Crystal & Symmetry & expt. & Theory & Average volume per atom [Å³/atom] \\
\hline
orthorhombic Pb4O3I2 & #55 & - & r2SCAN+rVV10 & 27.2 \\
tetragonal LaSi & #141 & LaSi (Pnma): volume = 25.16 Å³/atom (diffraction) & r2SCAN+rVV10 & 25.7 \\